DFT results

Formula & Symmetry & System & Functional & Remark & Average volume per atom [Å³ per atom] & observed \\
\hline
HfSi$_{3}$C$_{4}$ & P$\bar{4}$m2 & - & r2SCAN meta-GGA & - & 11.6 & - \\
ClLuO$_4$Sb$_2$ & P4/mmm, No. 123 & - & MS0 & - & 15.3 & - \\
ordered Al$_{2}$Si$_{0.5}$Ge$_{1.5}$O$_{7}$ & R$\bar{3}$m & - & r2SCAN+D3(BJ) & - & 8.9 & - \\
Ga$_{2}$AlN$_{3}$ & P3m1 & +2% uniaxial deformation along [0001] & PET-MAD-S 1.6+D3(BJ) (machine-learned potential) & - & 11.1 & - \\
Sr$_{2}$PdSe & R$\bar{3}$m & - & vdW-DF2 & - & 33.1 & - \\
CaSc2AlO & P4/mmm & - & r2SCAN meta-GGA & - & 18.3 & - \\
Sr2MoO5 & C2 & at 6 GPa & PET-OMAD-S (machine-learned potential) & - & 15.5 & - \\
Sc6Se3Te2O & C2/m & - & HSE12s & - & 20.5 & - \\
TiRu$_{3}$Al$_{2}$ & Cmmm & - & GGA-PBEsol & - & 13.5 & - \\
HfV$_{2}$C$_{2}$N & P3m1 & - & GGA-PBEsol & - & 9.8 & - \\
SnGeSi & P3m1 & biaxial ε$_{∥}$ = +1%, (0001) plane & r2SCAN meta-GGA & - & 26.1 & - \\
TaOsRh$_{2}$ & P4/mmm & - & r2SCAN meta-GGA & - & 14.6 & - \\
Cd$_{4}$LaY & F$\bar{4}$3m & - & PET-OMAD-S (machine-learned potential) & - & 23.9 & - \\
ordered Cd$_{0.2}$Hg$_{0.6}$Zn$_{0.2}$Se & Imm2 & under an applied pressure of 8 GPa & r2SCAN meta-GGA & - & 24.9 & - \\
WCo3In2 & P4/mmm & - & SCAN+rVV10 & - & 13.8 & - \\
Zn2SiO4 & I-42m & at 12 GPa & TM & doubtful: it relaxed to a cell whose proportions differ from the given one's by over 8% & 11.1 & Zn2SiO4 (R-3) at ambient pressure: volume 12.42 Å³/atom (diffraction) \\
Ba$_{3}$MoO$_{6}$ & C2/m & biaxial ε$_{∥}$ = +2%, (010) plane & r2SCAN meta-GGA & - & 17.2 & - \\
omega-phase niobium metal & - & -1.5% uniaxial deformation along [1$\bar{1}$00] & EAM (force field) & - & 18.5 & unstrained Nb (Im-3m): volume 18.56 Å³/atom (diffraction) \\
CaZr2SeO8 & Cmmm & - & HISS & - & 11.8 & - \\
Sr2Ag3In & Cm & - & PET-OMat-S (machine-learned potential) & - & 27.4 & - \\
PtCu & P4/nmm & - & SG4 & - & 13.2 & - \\
Ag2HgGeSSe3 & Cm & - & r2SCAN meta-GGA & - & 25.6 & - \\
strontium dioxide & C2/c & - & r2SCAN meta-GGA & - & 15.0 & SrO2 (I4/mmm): volume 13.76 Å³/atom (diffraction) \\
Sn$_{3}$ZnSeTe$_{3}$ & Amm2 & - & HSE06 hybrid DFT & - & 30.9 & - \\
TiMo$_{3}$ & Fm$\bar{3}$m & - & PET-OMAD-S (machine-learned potential) & - & 15.2 & - \\
γ-indium(II) selenide & - & under an applied pressure of 2 GPa & r2SCAN+D3(BJ) & - & 27.8 & - \\
Eu$_{2}$CuZn & R3m & - & rVV10 & - & 28.1 & - \\
ordered Hf$_{0.5}$Ti$_{0.5}$SeTe & P3m1 & biaxial ε$_{∥}$ = -1%, (0001) plane & rVV10 & - & 26.7 & - \\
CsAg$_{2}$YCl$_{6}$ & R$\bar{3}$ & - & r2SCAN+SOC & - & 33.5 & - \\
Mg2HfGeSe6 & R3 & - & r2SCAN meta-GGA & - & 23.5 & - \\
NaCaMgInBr$_{6}$ & R3 & - & HSE06 hybrid DFT & - & 31.3 & - \\
NbRuSi & P$\bar{6}$m2 & biaxial ε$_{∥}$ = +1%, (10$\bar{1}$0) plane & r2SCAN meta-GGA & - & 14.9 & - \\